AgMgPdSn (space group F-43m) | PET-OMAD-S (machine-learned potential) | volume: 17.4 Å³/atom
delta-TiH2 (space group Fm-3m) | CHGNet 0.3.0 (machine-learned potential) | volume: 7.2 Å³/atom; vs experimental value: volume 7.25 Å³/atom (diffraction)
B2AsSb (space group P-4m2, tetragonal), pressure: 12 GPa | PET-OMat-S (machine-learned potential) | volume: 14.7 Å³/atom
ordered Ge0.25Si0.75 (space group Fmm2, orthorhombic), uniaxial strain ε = +2% along [100] | RPBE | volume: 23.2 Å³/atom
ordered Mg0.5Zn0.5O (space group R3m, rhombohedral), -0.75% equibiaxial strain in (0001) | PBE+D3 | volume: 12.0 Å³/atom
B2 W0.5Mo0.5 (space group Pm-3m, cubic) | DFT-r2SCAN | volume: 15.8 Å³/atom
zinc-blende ZnO, -1% equibiaxial strain in (001) | PET-OMAD-S+D3(BJ) (machine-learned potential) | volume: 11.5 Å³/atom; vs experimental value: unstrained ZnO (P63mc): volume 11.90 Å³/atom (293 K, diffraction)
AlB2-type MgB2 (space group P6/mmm, hexagonal) | CHGNet 0.3.0 (machine-learned potential) | volume: 9.6 Å³/atom; vs experimental value: volume 9.68 Å³/atom (diffraction)
Hf3SiN4 (space group Pm-3m, cubic) | DFT-PBEsol | volume: 11.3 Å³/atom
B2 ScMg (space group Pm-3m, cubic) | PET-MAD-S 1.6 (machine-learned potential) | volume: 23.4 Å³/atom
Ag3Pd (space group Pm-3m, cubic) | DFT-PBE | volume: 17.1 Å³/atom
NaCl-type SrTe | DFT (LDA) | volume: 34.7 Å³/atom
NbCu2Al (space group Fm-3m, cubic) | DFT-PBEsol | volume: 13.8 Å³/atom
LiGaO2 (space group I41/amd) | PET-OMat-S (machine-learned potential) | volume: 9.0 Å³/atom; vs experimental value: LiGaO2 (Pna21): volume 10.75 Å³/atom (diffraction)
TaVGe (space group P3m1, trigonal) | DFT (LDA) | volume: 15.7 Å³/atom
Mg2Si (space group Fm-3m, cubic) | DFT-PBE | volume: 21.4 Å³/atom; vs experimental value: volume 21.22 Å³/atom (diffraction)
antifluorite K2Se | PET-OMAD-S (machine-learned potential) | volume: 36.8 Å³/atom; vs experimental value: volume 37.69 Å³/atom (diffraction)
zinc-blende CdTe | SCAN | volume: 34.5 Å³/atom; vs experimental value: volume 34.01 Å³/atom (diffraction)
TiCu (space group P3m1, trigonal) | DFT-r2SCAN | volume: 14.7 Å³/atom; vs experimental value: TiCu (P4/mmm): volume 14.08 Å³/atom (diffraction)
L12 ScGa3 | DFT-PBEsol | volume: 16.7 Å³/atom; vs experimental value: volume 17.17 Å³/atom (diffraction)
marcasite-type FeSe2 (space group Pnnm, orthorhombic), uniaxial strain ε = +1% along [001] | DFT (LDA) | volume: 15.6 Å³/atom; vs experimental value: unstrained FeSe2 (Pnnm): volume 16.58 Å³/atom (diffraction)
B2 MgAg (space group Pm-3m) | PBE+D4 | volume: 17.9 Å³/atom; vs experimental value: volume 18.00 Å³/atom (diffraction)
CsCl-type ScCu | DFT-PBE | volume: 17.4 Å³/atom; vs experimental value: volume 17.26 Å³/atom (diffraction)
wurtzite CdS (space group P63mc) | Stillinger-Weber (force field) | volume: 24.8 Å³/atom; vs experimental value: volume 25.12 Å³/atom (diffraction)